NbIrCoAl (No. 131) | r2SCAN | atomic volume: 14.4 A^3/atom
In4BP5 (No. 160) | r2SCAN | atomic volume: 23.0 A^3/atom
Cu2Sc3AlO8 (No. 166) | r2SCAN | atomic volume: 11.3 A^3/atom
C4N5S3 (No. 2), at 4.5 GPa | HSE06+D3(BJ) | atomic volume: 11.4 A^3/atom; vs experiment: C4N5S3 (P21/c) at ambient pressure: volume = 13.66 Å³/atom (293 K, diffraction)
rhenium triboride (No. 166), +3% biaxial strain in the (0001) plane | PET-MAD-S 1.6 (machine-learned potential) | atomic volume: 9.2 A^3/atom
SrLuCuS2Se (No. 63) | PET-OMat-S (machine-learned potential) | atomic volume: 22.6 A^3/atom
boron monosulfide (No. 42) | vdW-DF-C09 | atomic volume: 13.8 A^3/atom
In4P3As (R3m) | r2SCAN | atomic volume: 26.4 A^3/atom
TiAuIn2 (No. 123) | LAK | atomic volume: 20.2 A^3/atom
beta-InSe (P63/mmc) | rev-vdW-DF2 | atomic volume: 30.1 A^3/atom
Pt2NiAuAl6 (P3m1) | EAM (force field) | atomic volume: 16.8 A^3/atom
NiCuAl2 (Imm2), +3% biaxial strain in the (001) plane | PET-OMat-S (machine-learned potential) | atomic volume: 13.4 A^3/atom
Mg2Sc2Li (I4/mmm), +3% biaxial strain in the (100) plane | PBEsol | atomic volume: 22.3 A^3/atom
VRh (Cmmm), -1% biaxial strain in the (001) plane | PBEsol | atomic volume: 13.0 A^3/atom; vs experiment: unstrained VRh (P4/mmm): volume = 13.58 Å³/atom (diffraction)
C2H6S2 (P212121) | r²SCAN+D3(BJ) | atomic volume: 11.2 A^3/atom
Pt3SSe5 (No. 157), +1.5% uniaxial strain along [11-20] | HSE06+D3(BJ) (remark: doubtful: it relaxed to a cell whose proportions differ from the given one's by over 8%) | atomic volume: 18.8 A^3/atom
Ba2GaO3Br (No. 129), at 9 GPa | PET-OMAD-S (machine-learned potential) | atomic volume: 16.4 A^3/atom
YTaO4 (P21) | SevenNet-0+D3(BJ) (machine-learned potential) | atomic volume: 12.0 A^3/atom; vs experiment: YTaO4 (P2/c): volume = 12.22 Å³/atom (diffraction)
MgBe2Zn2S5 (No. 160), R3m order with 40% unlike pairs | CHGNet 0.3.0 (machine-learned potential) | atomic volume: 18.4 A^3/atom
ordered Si0.5Ge0.375Sn0.125 (No. 38), at 2 GPa | PET-MAD-S 1.6 (machine-learned potential) | atomic volume: 22.2 A^3/atom
Cs2PbF2I4 (I4/mmm) | SevenNet-l3i5 (machine-learned potential) (remark: doubtful: it relaxed to a cell whose proportions differ from the given one's by over 8%) | atomic volume: 44.0 A^3/atom
Sc2SSe2 (No. 71) | WC | atomic volume: 22.1 A^3/atom
In2Sb2S3Te3 (P2/m) | rev-vdW-DF2 | atomic volume: 27.5 A^3/atom
Cs2Rb2Hg2PAs (No. 6) | PBEsol | atomic volume: 39.1 A^3/atom
TaTiIr10 (No. 47), +2% biaxial strain in the (001) plane | PET-OMat-S (machine-learned potential) | atomic volume: 15.1 A^3/atom
WMoRu5Ir (No. 38) | r2SCAN | atomic volume: 14.1 A^3/atom
La2NiPtGa4Al8 (I4/mmm) | vdW-DF3-opt1 | atomic volume: 18.3 A^3/atom
Si2HCl5 (P21/c), +3.6% uniaxial strain along [001] | HSE06+D3 | atomic volume: 29.2 A^3/atom
vanadium monoarsenide (No. 109) | rev-vdW-DF2 | atomic volume: 15.0 A^3/atom
ζ′-Au5Sn, -3% biaxial strain in the (0001) plane | PET-OMat-S (machine-learned potential) | atomic volume: 18.6 A^3/atom; vs experiment: unstrained Au5Sn (R32): volume = 17.88 Å³/atom (diffraction)
NbPt3 (No. 221), +1.5% uniaxial strain along [001] | MACE-MPA-0 (machine-learned potential) | atomic volume: 16.1 A^3/atom; vs experiment: unstrained NbPt3 (P21/m): volume = 15.35 Å³/atom (diffraction)
VMo5 (No. 65) | PBEsol | atomic volume: 14.9 A^3/atom